strontium aluminum telluride (SrAl2Te4) [I422], on the lattice of CaAl2Te4
functional: HSE06 hybrid DFT
theoretical electronic band gap: 2.18 eV

BaMgPF [P4/nmm]
functional: GGA-PBEsol
Hill shear modulus: 31.13 GPa
VRH-averaged elastic modulus E: 77.84 GPa
elastic modulus C11: 110.6 GPa
elastic modulus C12: 19.51 GPa
elastic modulus C13: 35.87 GPa

Ti3Mo [Immm]
functional: PET-MAD-S 1.6 (machine-learned potential)
frequency of the lowest Γ-point optical mode (negative values denote imaginary frequencies): 130.6 cm⁻¹

Ca-Mg-Pd compound Ca2MgPd2 [Immm], +2.4% biaxial strain in the (001) plane
functional: PET-OMAD-S (machine-learned potential)
frequency of the lowest Γ-point optical mode (negative values denote imaginary frequencies): 92.82 cm⁻¹

Rh-Mn compound RhMn [R-3m]
functional: HSE06 hybrid DFT
remark: not the ground state; doubtful
cell volume per atom: 11.9 Å³ per atom
measured: RhMn (Pm-3m): volume 14.20 Å³/atom (diffraction)

Pt-Cu-Al compound Pt2Cu2Al [I4/mmm]
functional: HSE06 hybrid DFT
ΔE_f: -0.67 eV/atom

zirconium indium carbide (Zr2InC) [R3m]
functional: HSE06 hybrid DFT
cell volume per atom: 18.2 Å³ per atom

eta-Ti3N2 [R-3m]
functional: OFR2
mean density of states in a window of roughly ±0.2 eV centred on E_F: 0.443 states/eV per atom

SrCaNI [P63mc]
functional: GGA-PBEsol
frequency of the lowest Γ-point optical mode (negative values denote imaginary frequencies): 49.18 cm⁻¹
average high-frequency dielectric constant: 5.822
lattice thermal conductivity (κ_xx + κ_yy + κ_zz)/3 at 300 K: 2.767 W/mK
basal-plane (⊥ c) lattice thermal conductivity at T = 300 K: 3.152 W/mK
lattice thermal conductivity κ_L along c at 300 K: 1.998 W/mK
isotopically pure lattice thermal conductivity κ_pure at 300 K, averaged over x, y and z: 2.772 W/mK

ordered Ta0.5Nb1.5Rh2In [Amm2]
functional: r2SCAN meta-GGA
ΔE_f: -0.42 eV/atom

zirconium nickel arsenide (ZrNi2As2) [P-3m1]
functional: HSE06 hybrid DFT
frequency of the lowest Γ-point optical mode (negative values denote imaginary frequencies): 92.38 cm⁻¹

Ti6SeO5 [P-62m], -1% biaxial strain in the (10-10) plane
functional: r2SCAN meta-GGA
cell parameter a: 5.097 Å
lattice parameter c: 5.778 Å
calculated density: 5.749 g/cm^3
average nearest-neighbour interatomic distance: 2.178 Å
smallest first-neighbour distance of oxygen: 2.136 Å
largest O–ligand distance in the first coordination shell: 2.299 Å

Mg3Y3CuSi2 [P-62m]
functional: HSEsol
theoretical electronic band gap: 0.00 eV

Hf2GeN4 [I-42d], +2.4% uniaxial strain along [001]
functional: r2SCAN meta-GGA
ε(0): 26.9

WTiSiC3 [P3m1]
functional: PBEsol+DMFT
maximum long-time d-shell magnetic moment in the paramagnetic phase: 0.098 μ_B
instantaneous d-shell moment (maximum over sites): 1.468 μ_B
effective mass enhancement: 1.045

ordered Mg0.25Cd0.5Zn0.25Se [Pmm2]
functional: GGA-PBEsol
remark: doubtful
ε(0): 9.9

Sc-Cu-In compound ScCu4In [F-43m], +2.4% uniaxial strain along [001], other dimensions held
functional: HSE06 hybrid DFT
remark: without LO-TO splitting
maximum zone-center phonon frequency (no LO-TO splitting): 279 cm⁻¹

Au3AlGa2Se6 [C2/m]
functional: PET-OMat-S (machine-learned potential)
Debye temperature from elastic constants: 155.3 K

Ga4N3As [P3m1], +1.5% biaxial strain in the (10-10) plane
functional: GGA-PBEsol
mean density of states in a window of roughly ±0.2 eV centred on E_F: 0.147 states/eV per atom
direction-averaged in-plane stress σ_ip (positive for tension): 3.777 GPa

Mg-Zr-Zn compound Mg2Zr2Zn [I4/mmm]
functional: r2SCAN meta-GGA
cell parameter a: 3.164 Å
lattice parameter c: 20.57 Å
calculated density: 4.782 g/cm^3
average nearest-neighbour interatomic distance: 2.979 Å

HgMg2S2Se [R3m]
functional: HSE06 hybrid DFT
theoretical electronic band gap: 1.59 eV

magnesium zinc oxide (MgZn2O3) [I4/mmm], -0.8% biaxial strain in the (001) plane
functional: MS-B86bl
cell volume per atom: 9.8 Å³ per atom

zinc-blende beryllium monosulfide, -1% biaxial strain in the (110) plane
functional: HSE06 hybrid DFT
theoretical minimum direct band gap: 6.719 eV
ΔE vs. the undeformed cell: 2.071 meV/atom
direction-averaged in-plane stress σ_ip (positive for tension): -2.351 GPa

Sc4PN3 [Pm-3m]
functional: PET-OMat-S (machine-learned potential)
B_0: 125 GPa

yttrium zirconium phosphide (Y2ZrP3) [I4/mmm], -0.5% biaxial strain in the (001) plane
functional: PET-OMat-S (machine-learned potential)
ΔE vs. the undeformed cell: 0.851 meV/atom
direction-averaged in-plane stress σ_ip (positive for tension): -1.305 GPa

NbPd4 [I4/m]
functional: GGA-PBEsol
ΔE_f: -0.38 eV/atom

Ag2PbO2 [C2/c], +1.2% biaxial strain in the (010) plane
functional: r2SCAN meta-GGA
ΔE vs. the undeformed cell: 1.393 meV/atom
direction-averaged in-plane stress σ_ip (positive for tension): 1.048 GPa

In2PAs [Pmc21]
functional: GGA-PBEsol
remark: doubtful: the gap is so narrow that the bands may be crossed or inverted
theoretical minimum direct band gap: 0.124 eV

L21 Co2FeAl, -3.6% uniaxial strain along [001]
functional: SevenNet-l3i5 (machine-learned potential)
frequency of the lowest Γ-point optical mode (negative values denote imaginary frequencies): 190.1 cm⁻¹

silver potassium hydride (AgKH2) [R3m]
functional: vdW-DF3-opt2
conduction-band effective mass: 0.40 mₑ

lithium zinc scandium selenide (LiZn2ScSe4) [I-42m], at 0.5 GPa
functional: PBEsol0
remark: without LO-TO splitting
maximum zone-center phonon frequency (no LO-TO splitting): 370 cm⁻¹

ordered SnS0.4Te0.6 [Cm], -1% biaxial strain in the (001) plane
functional: GGA-PBEsol
remark: without LO-TO splitting
maximum zone-center phonon frequency (no LO-TO splitting): 207 cm⁻¹